First-principles data

[HSE06] orthorhombic perovskite yttrium indate, at 3 GPa: atomic volume = 12.6 Å3/atom; vs experiment: YInO3 (P63cm) at ambient pressure: volume = 13.86 Å³/atom (diffraction)
[r2SCAN] VNi5 [Cmmm]: atomic volume = 10.7 Å3/atom
[PBEsol] intermetallic ZrPtPdZn [F-43m]: atomic volume = 16.1 Å3/atom
[vdW-DF-C09] ordered Mg₀.₅Zn₀.₅Te [Pmc2₁], +1.2% biaxial strain in the (100) plane: atomic volume = 31.8 Å3/atom
[r2SCAN+rVV10] Pb5S4Te [R-3m]: atomic volume = 27.7 Å3/atom
[r2SCAN+D3(BJ)] 2H-tungsten(IV) selenide, at 1 GPa: atomic volume = 20.1 Å3/atom; vs experiment: WSe2 (P63/mmc) at ambient pressure: volume = 20.15 Å³/atom (diffraction)
[HSE06] intermetallic CdPdAu₆ [I4/mmm], at 6 GPa: atomic volume = 16.8 Å3/atom
[PBEsol] iron thiochromite [C2/m], at 6 GPa: atomic volume = 12.4 Å3/atom; vs experiment: FeCr2S4 (Fd-3m) at ambient pressure: volume = 17.83 Å³/atom (diffraction)
[GAM] InB₂AlSb₄ [R3m]: atomic volume = 25.8 Å3/atom
[PET-OMAD-S (machine-learned potential)] lithium boride (Li₂B) [R-3m]: atomic volume = 14.1 Å3/atom
[r2SCAN] CoIrGe2 [Pmc21]: atomic volume = 14.0 Å3/atom
[HSE06+D3(BJ)] niobium cadmium iodide (NbCdI₄) [C2/m]: atomic volume = 31.1 Å3/atom
[HSE06+D3] CdI2-type silicon(IV) sulfide, +1% uniaxial strain along [11-20]: atomic volume = 18.4 Å3/atom; vs experiment: unstrained SiS2 (I-42d): volume = 21.34 Å³/atom (diffraction)
[LDA] B2 VRu [Pm-3m], -3% biaxial strain in the (111) plane: atomic volume = 12.5 Å3/atom; vs experiment: unstrained VRu (Pm-3m): volume = 13.37 Å³/atom (diffraction)
[PET-OMAD-S (machine-learned potential)] intermetallic La₃Tl₂ [Immm]: atomic volume = 31.1 Å3/atom
[SevenNet-l3i5 (machine-learned potential)] Rb2TeF4Br2 [I4/mmm]: atomic volume = 29.0 Å3/atom
[r2SCAN] intermetallic Nb₈Tl [Fmmm]: atomic volume = 18.5 Å3/atom
[r2SCAN] barium monotelluride [R3m]: atomic volume = 44.2 Å3/atom; vs experiment: BaTe (Fm-3m): volume = 42.62 Å³/atom (diffraction)
[r2SCAN+SOC] CsKH₂S₂ [Pm], -1% biaxial strain in the (100) plane: atomic volume = 27.5 Å3/atom
[LDA] ordered Hg₀.₅Zn₀.₅Te [I-42d], at 1.5 GPa: atomic volume = 29.3 Å3/atom
[r2SCAN] zinc-blende cadmium(II) telluride [F-43m], at 4 GPa: atomic volume = 32.5 Å3/atom; vs experiment: CdTe (F-43m) at ambient pressure: volume = 34.01 Å³/atom (diffraction)
[vdW-DF3-opt1] Pb₃Cd₂S₂Se₃ [R3m]: atomic volume = 25.0 Å3/atom
[r2SCAN] chalcopyrite CuBSe₂: atomic volume = 16.9 Å3/atom
[HSE06] BeZnSn2As4 [I-4]: atomic volume = 23.7 Å3/atom
[TM] Sr₄GeS₅ [I4], at 4 GPa: atomic volume = 24.4 Å3/atom
[HSE06] intermetallic TiNb₃ [P4/nmm]: atomic volume = 17.6 Å3/atom
[vdW-DF3-opt2] Ag₂CdTiS₂Te₂ [Fmm2]: atomic volume = 27.2 Å3/atom
[HISS] CaZr₂TeO₈ [Cmmm]: atomic volume = 12.6 Å3/atom
[MS-B86bl] GeSiCSn [P3m1]: atomic volume = 18.7 Å3/atom
[SevenNet-0 (machine-learned potential)] ordered Mg₀.₂Zn₀.₈Te [R-3m]: atomic volume = 24.6 Å3/atom
[PET-OMAD-S (machine-learned potential)] ordered Ta₀.₅Nb₀.₅Ru₃ [P4/mmm]: atomic volume = 14.3 Å3/atom
[mBEEF] In₄NPAs₂ [P-42m]: atomic volume = 24.2 Å3/atom